First-principles data

formula  symmetry  case  method  remark  result  experiment
YLuSi2O7  C2/m, no. 12  -  MACE-MPA-0 (machine-learned potential)  -  Voigt–Reuss–Hill shear modulus 63.52 GPa; VRH-averaged elastic modulus E 165.8 GPa  -
cubic CsPbBr3  -  -  DFT-PBEsol  -  Voigt–Reuss–Hill shear modulus 8.71 GPa; VRH-averaged elastic modulus E 23.06 GPa; c11 52.40 GPa; c12 6.44 GPa; c44 3.93 GPa  C44 = 2.45 GPa (at 420 K, by inelastic neutron scattering, on a single crystal); CsPbBr3 (Pnma): Young's modulus = 15.8 GPa
IrPtCu6  P-6m2  -  PET-OMat-S (machine-learned potential)  -  Voigt–Reuss–Hill shear modulus 53.60 GPa; VRH-averaged elastic modulus E 145.9 GPa; c11 261.6 GPa; c12 156.3 GPa; c13 115.1 GPa; c33 281.3 GPa  -
zinc-blende Si0.5Ge0.5  -  -  DFT-PBE  -  Voigt–Reuss–Hill shear modulus 56.17 GPa; VRH-averaged elastic modulus E 134.3 GPa; c11 130.4 GPa; c12 45.00 GPa; c44 67.48 GPa  -
In2GaBi3  P3m1, no. 156  -  PET-OMAD-S (machine-learned potential)  -  Voigt–Reuss–Hill shear modulus 14.16 GPa; VRH-averaged elastic modulus E 37.49 GPa; c11 56.78 GPa; c12 25.66 GPa; c13 22.70 GPa; c33 64.09 GPa  -
ordered W0.5Mo0.5S3  P4/mmm, no. 123  -  PET-OMAD-S (machine-learned potential)  -  Voigt–Reuss–Hill shear modulus 33.96 GPa; VRH-averaged elastic modulus E 91.18 GPa; c11 216.1 GPa; c12 37.01 GPa; c13 37.49 GPa; c33 211.0 GPa  -
Au  -  -  PET-MAD-S 1.6 (machine-learned potential)  -  Voigt–Reuss–Hill shear modulus 22.07 GPa; VRH-averaged elastic modulus E 62.33 GPa; c11 140.4 GPa; c12 106.7 GPa; c44 26.44 GPa  shear modulus = 28.5 GPa (polycrystal, hard-drawn), Young's modulus = 77 GPa (298 K, commercially pure), C11 = 191 GPa (cubic, single crystal, 298 K, adiabatic), C12 = 162.98 GPa (single crystal, 296.5 K), C44 = 42 GPa (fcc, 298 K)
cubic ZrO2  Fm-3m, no. 225  -  DFT-PBE  -  Voigt–Reuss–Hill shear modulus 116.3 GPa; VRH-averaged elastic modulus E 300.1 GPa; c11 529.9 GPa; c12 92.82 GPa; c44 74.11 GPa  Young's modulus = 210 GPa (cubic), C11 = 410 GPa (cubic, single crystal, Y2O3-stabilised, 4-20 wt% Y2O3), C12 = 110 GPa (cubic, single crystal, Y2O3-stabilised, 4-20 wt% Y2O3), C44 = 60 GPa (cubic, single crystal, Y2O3-stabilised, 4-20 wt% Y2O3); ZrO2 (monoclinic, P21/c): shear modulus = 97 GPa (polycrystal, extrapolated to zero porosity)
β-Co  -  -  CHGNet 0.3.0 (machine-learned potential)  -  Voigt–Reuss–Hill shear modulus 45.79 GPa; VRH-averaged elastic modulus E 122.0 GPa; c11 146.1 GPa; c12 108.3 GPa; c44 81.51 GPa; Poisson's ratio (Hill) 0.332  Young's modulus = 199.7 GPa (β (fcc), 298 K), C11 = 225 GPa (298 K), C12 = 160 GPa (298 K), C44 = 92 GPa (298 K), Poisson's ratio = 0.337 (β (fcc), 298 K); Co (P63/mmc): shear modulus = 76.532 GPa
ordered InP0.8As0.2  I-4, no. 82  -  PET-OMat-S+D3(BJ) (machine-learned potential)  -  Voigt–Reuss–Hill shear modulus 29.64 GPa; VRH-averaged elastic modulus E 76.64 GPa; c11 94.23 GPa; c12 41.21 GPa; c13 49.27 GPa; c33 86.98 GPa  -
ordered Sc0.5In0.25Al0.25N  R3m, no. 160  R3m ordered phase, 30% dissimilar pairs  PET-MAD-S 1.6 (machine-learned potential)  -  Voigt–Reuss–Hill shear modulus 135.8 GPa; VRH-averaged elastic modulus E 335.8 GPa; maximum zone-centre vibrational frequency of the computational cell 726.0 1/cm; energy relative to the R-3m ordering with 40% unlike pairs -0.229 meV per atom; Poisson's ratio (Hill) 0.236; longitudinal wave speed cL in a polycrystal 8.452 km/s  -
ordered PbSi0.5Ge1.5  P3m1, no. 156  -  PET-OMat-S (machine-learned potential)  -  Voigt–Reuss–Hill shear modulus 23.07 GPa; VRH-averaged elastic modulus E 58.72 GPa; c11 74.23 GPa; c12 32.14 GPa; c13 21.54 GPa; c33 88.59 GPa  -
Ca2Al3As3  P4mm, no. 99  -  SevenNet-0 (machine-learned potential)  -  Voigt–Reuss–Hill shear modulus 6.84 GPa; VRH-averaged elastic modulus E 19.65 GPa; c11 64.54 GPa; c12 44.85 GPa; c13 42.49 GPa; c33 72.01 GPa  -
wurtzite AlAs  -  lattice fixed to that of GaAs  GFN1-xTB (tight binding)  -  Voigt–Reuss–Hill shear modulus 25.51 GPa; VRH-averaged elastic modulus E 60.83 GPa; c11 69.56 GPa; c12 18.12 GPa; c13 8.81 GPa; c33 86.38 GPa  unstrained AlAs (F-43m): shear modulus = 44 GPa, Young's modulus = 116 GPa
Ag2ZnSiSe4  I-4  -  DFT (r2SCAN)  -  Voigt–Reuss–Hill shear modulus 16.00 GPa; VRH-averaged elastic modulus E 43.95 GPa; c11 77.35 GPa; c12 50.79 GPa; c13 50.18 GPa  -
Ge7C5  R3, no. 146  -  PET-OMat-S (machine-learned potential)  -  Voigt–Reuss–Hill shear modulus 98.83 GPa; VRH-averaged elastic modulus E 233.3 GPa; c11 276.6 GPa; c12 63.33 GPa; c13 19.46 GPa; c33 336.5 GPa  -
NbTi2C2Si  P-6m2, no. 187  -  PET-OMat-S (machine-learned potential)  -  Voigt–Reuss–Hill shear modulus 127.2 GPa; VRH-averaged elastic modulus E 313.7 GPa; c11 339.4 GPa; c12 102.8 GPa; c13 130.1 GPa; c33 364.1 GPa  -
SnSi5  Imm2, no. 44  -  GFN1-xTB (tight binding)  -  Voigt–Reuss–Hill shear modulus 39.69 GPa; VRH-averaged elastic modulus E 102.9 GPa; Poisson's ratio (Hill) 0.297; calculated Vickers hardness (empirical relation) 5.993 GPa; longitudinal wave speed cL in a polycrystal 6.672 km/s; aggregate shear-wave velocity VS 3.588 km/s  -
ordered Ba0.5Ca0.5CO3  R-3m, no. 166  -  MACE-MPA-0 (machine-learned potential)  -  Voigt–Reuss–Hill shear modulus 20.23 GPa; VRH-averaged elastic modulus E 54.12 GPa; c11 122.3 GPa; c12 50.12 GPa; c13 32.36 GPa; c33 62.20 GPa  -
Ru2PtAgAl2  P4mm, no. 99  -  SevenNet-0 (machine-learned potential)  doubtful: it relaxed to a cell whose proportions differ from the given one's by over 8%  Voigt–Reuss–Hill shear modulus 42.40 GPa; VRH-averaged elastic modulus E 118.8 GPa; c11 231.8 GPa; c12 154.6 GPa; c13 195.9 GPa; c33 294.2 GPa  -
Fe2Co3Au3  Pmmm, no. 47  -  PET-OMat-S (machine-learned potential)  -  Voigt–Reuss–Hill shear modulus 61.43 GPa; VRH-averaged elastic modulus E 163.7 GPa  -
CrFeNi2  Pmmm, no. 47  -  SevenNet-l3i5 (machine-learned potential)  -  Voigt–Reuss–Hill shear modulus 86.54 GPa; VRH-averaged elastic modulus E 229.6 GPa  -
MnCo2NiB4  Pm, no. 6  -  MACE-MPA-0 (machine-learned potential)  -  Voigt–Reuss–Hill shear modulus 124.3 GPa; VRH-averaged elastic modulus E 317.5 GPa; Poisson's ratio (Hill) 0.277; longitudinal wave speed cL in a polycrystal 7.473 km/s; aggregate shear-wave velocity VS 4.148 km/s; θD^el 690.8 K  -
Sr2SeSO6  Pm, no. 6  -  MACE-MPA-0 (machine-learned potential)  -  Voigt–Reuss–Hill shear modulus 21.41 GPa; VRH-averaged elastic modulus E 56.84 GPa; Poisson's ratio (Hill) 0.327; longitudinal wave speed cL in a polycrystal 4.516 km/s; aggregate shear-wave velocity VS 2.288 km/s; θD^el 306.1 K  -